First-principles data

Within PBE, the (11-20) surface of HfMoC [P3m1] (6.3 Å film) is found to have a γ_surf of 2.72 J/m2.
A (100) slab of C54 TiSi2 (3.6 Å film) was studied in PBE, where its γ_surf equals 1.91 J/m2.
A neutral K vacancy defect in orthorhombic CsKBrI [Pmm2] (under +1% of biaxial strain in the (100) plane (on the ordered crystal's own axes), 32-atom cell) was studied in HSE06, where its calculated max. energy gap near EF equals 4.999 eV and its maximum local spin moment equals 0.117 Bohr magnetons.
Within rev-vdW-DF2, an ultrathin sheet of rhombohedral BN (2 layers) is found to have a calculated E_gap of 4.33 eV. Measurements on BN (R3m) find an optical gap of 6.15 eV (film, 1 layer, 4 K, deep-UV reflectance contrast).
Within MACE-MPA-0+D3(BJ) (machine-learned potential), Sn2SiGeO8 [Imm2] is found to have a bulk modulus of 205 GPa.
Within PBE+D4, a (001) slab of orthorhombic AuGa [Pnma] (9.7 Å film) (remark: doubtful) is found to have a mean density of states in a window of roughly ±0.2 eV centred on EF of 0.476 states/eV per atom.
A (100) slab of tetragonal ZrO2 (5.4 Å film) was studied in PBE0@PBE, where its electron affinity (EA) equals 1.13 eV. Experimentally, ZrO2 (phase not stated) has an electron affinity of 2.5 eV.
A (0001) slab of Na3As-type Na3Sb (18.9 Å film) was studied in PBE (remark: doubtful: it includes the strain energy of another functional's geometry), where its γ_surf equals 0.25 J/m2.